Simulation summary

Compound	Symmetry	System	Method	Remark	Result	experiment
Mo2S3Se	P3m1	ε = +3% along [1-100], all other strain components zero	rSCAN	doubtful: it includes the strain energy of another functional's geometry	energy relative to the unstrained cell -0.822 meV/atom	-
niobium dioxide	P-3m1	-	PBE+D3(BJ)	-	density 5.495 g/cm³; mean distance to the nearest neighbour 2.073 Å; lattice constant a 3.047 Å; lattice constant c 4.693 Å; mean distance from the O site to its 3 nearest neighbours 2.073 Å	NbO2 (I41/a): density = 5.9 g/cm³ (single crystal, 293 K)
SSeSn	R3m	lattice parameters set to WSSe values	r²SCAN+D3(BJ)	-	mean distance to the nearest neighbour 2.569 Å; mean distance from the Sn site to its 6 nearest neighbours 2.606 Å	-
SrSc2PbO6	P4/mmm	at 3 GPa	GGA-PBE	-	density of states within about 0.2 eV of the Fermi level 0.978 states/eV per atom	-
Al4Ni2Ti3	C222	-	GGA-PBEsol	-	density of states within about 0.2 eV of the Fermi level 0.873 states/eV per atom	-
Pb4SSe3	Pmm2	-	DFT-LDA	doubtful: the gap is so narrow that the bands may be inverted	hole mass (harmonic mean over directions) 0.106 m_e	-
Si5WZr4	R-3m	-	r²SCAN	-	density 6.089 g/cm³; mean distance to the nearest neighbour 2.642 Å; lattice constant a 3.771 Å; lattice constant c 45.78 Å; mean distance from the Zr site to its 6 nearest neighbours 2.698 Å	-
AuInO	Cmme	(100) biaxial strain, ε = -3%	rSCAN	-	calculated band gap 0.0 eV	-
AlGaNP	Pmm2	(001) biaxial strain, ε = +2%	DFT-LDA	-	energy relative to the unstrained cell 6.203 meV/atom; mean in-plane stress, positive in tension 3.329 GPa	-
N2OTiZr	Cm	-	CHGNet 0.3.0 (machine-learned potential)	-	volume 11 Å³ per atom	-
GeO4Si	Cmmm	+1% uniaxial strain parallel to [100]	rigid-ion Morse (force field)	-	energy relative to the unstrained cell 0.926 meV/atom; uniaxial stress, positive in tension 3.302 GPa	-
Ge2SSe	Pmn2_1	(010) biaxial strain, ε = +1.2%	HSE06@PBE	-	calculated band gap 1.7 eV	unstrained Ge2SSe (alloy, Pnma): band gap = 1.38 eV (polarised absorption and photoreflectance)
Mo2Se8TaTi	-	two-dimensional structure	GGA-PBE	-	calculated band gap 0.0 eV	-
lead(II) sulfide	-	two-dimensional structure	AM05	without LO-TO splitting	highest zone-center phonon frequency 268 cm⁻¹	-
petedunnite (CaO6Si2Zn)	-	+1.5% [100]/[010] shear strain	r²SCAN	-	mean electron effective mass 0.42 electron masses	-
LaAsSe3	P21/m	-	GGA-PBE	-	density 5.730 g/cm³; mean distance to the nearest neighbour 2.547 Å; lattice constant a 5.651 Å; lattice constant b 6.814 Å; lattice constant c 7.033 Å; β of the conventional cell 105.3 °	-